When tetragonal Cd1 Rb1 Sb1 (#129) is calculated with PET-OMAD-S+D3(BJ) (machine-learned potential), the volume is 30.6 Å³ per atom.

We ran DFT (PBE) on tetragonal Ca5 Ni2 Zn1 (#140) and found that its net moment is 0.00 μB per atom.

We ran r2SCAN meta-GGA on rhombohedral Al3 Eu2 Ga1 (#166) (remark: doubtful) and found that its density of states within about 0.2 eV of the Fermi level is 1.091 states/eV per atom and its spin polarisation near the Fermi level is 63.07 %.

We ran revPBE on trigonal Al2 La1 O6 Sc1 (#164) and found that its hole mass (harmonic mean over directions) is 1.701 m_e.

When monoclinic Cu3 Li4 Nb1 O8 (#12) (+3% isotropic strain within the (001) plane) is calculated with DFT (PBEsol), the longest distance from O to its first shell of neighbours is 2.212 Å and the strain normal to the (001) plane is -1.681 %.

When hexagonal barium zirconium selenide is calculated with DFT (PBEsol), the volume is 28.0 Å³ per atom.

We ran PET-OMat-S (machine-learned potential) on trigonal Cu6 S5 Te1 (#156) and found that its elastic constant C44 is 12.79 GPa.

We ran DFT (PBEsol) on trigonal Cu2 S1 Se1 (#156) and found that its energy of formation is -0.17 eV per atom.

When Cd2ZnS3 (Imm2) is calculated with r2SCAN+D4 (remark: without LO-TO splitting), the top optical phonon is 319 cm⁻¹.

When trigonal In4 S1 Se3 (#164) (P-3m1 ordering, 0% unlike pairs) is calculated with rev-vdW-DF2, the volume is 29.2 Å³ per atom.

Experiment gives O5 Ta1 V1 (Pnma) a volume of 16.19 Å³/atom (diffraction). When orthorhombic O5 Ta1 V1 (#65) is calculated with CHGNet 0.3.0 (machine-learned potential), the volume is 17.8 Å³ per atom.

When an atomically thin sheet of Ge1 S1 Se1 is calculated with DFT (PBEsol), the energy of formation is -0.20 eV per atom.

We ran SevenNet-l3i5 (machine-learned potential) on hexagonal Al1 Ga1 O6 Sc2 (#187) (-2.4% isotropic strain within the (0001) plane) and found that its energy relative to the unstrained cell is 12.78 meV/atom and its mean in-plane stress, positive in tension is -8.232 GPa.

When rhombohedral Mg1 S6 Sb2 Ti1 (#146) is calculated with DFT (PBEsol), the mean electron mass is 1.21 electron masses.

Experimentally, unstrained Sr3Ti2O7 (layered perovskite, I4/mmm) has a band gap of 3.2 eV. We ran AM05 on Ruddlesden–Popper Sr3Ti2O7 (I4/mmm) (-2% biaxial strain in the (001) plane) and found that its calculated band gap is 1.96 eV.

We ran DFT (PBEsol) on orthorhombic Pt1 Ru1 S4 (#65) (at the lattice parameters of RuSnS4) and found that its density of states within about 0.2 eV of the Fermi level is 1.045 states/eV per atom.

We ran r2SCAN meta-GGA on hexagonal Au1 Li1 Se1 (#194) and found that its volume is 20.3 Å³ per atom.

When hexagonal N2 Nb1 Ta1 (#187) (+1% isotropic strain within the (11-20) plane) is calculated with PET-MAD-S 1.6 (machine-learned potential) (remark: without LO-TO splitting), the top optical phonon is 639 cm⁻¹.

Measurements on unstrained SrBi2Ta2O9 (Cmc21) find a band gap of 3.94 eV (photoconductivity). We ran r2SCAN meta-GGA on tetragonal strontium bismuth tantalate (#139) (-1% isotropic strain within the (001) plane) and found that its calculated smallest direct gap is 3.095 eV.

We ran DFT (PBE) on trirutile magnesium tantalate (+1.6% strain applied along the [001] axis) (remark: doubtful: the k-points may have missed a band edge, or a crossing of bands) and found that its mean electron mass is 1.38 electron masses.

When S1 Se1 W1 (alloy, P63/mmc) is measured, the optical gap is 1.77 eV (1 layer, micro-photoluminescence peak). We ran DFT-LDA on trigonal S1 Se1 W1 (#164) (-1.5% strain applied along the [11-20] axis) and found that its calculated smallest direct gap is 1.775 eV.

When LiO8 (C2/m) (+1% biaxial strain in the (001) plane) is calculated with PBE+D3(BJ), the volume is 10.6 Å³ per atom.

We ran DFT (PBE) on orthorhombic Ge1 Ni2 Si1 (#26) (+2% strain applied along the [001] axis) (remark: doubtful) and found that its energy relative to the unstrained cell is 2.673 meV/atom.

We ran SevenNet-l3i5 (machine-learned potential) on InGa3O6 (Cm) (+1% biaxial strain in the (010) plane) and found that its energy relative to the unstrained cell is 1.957 meV/atom and its mean in-plane stress, positive in tension is 2.609 GPa.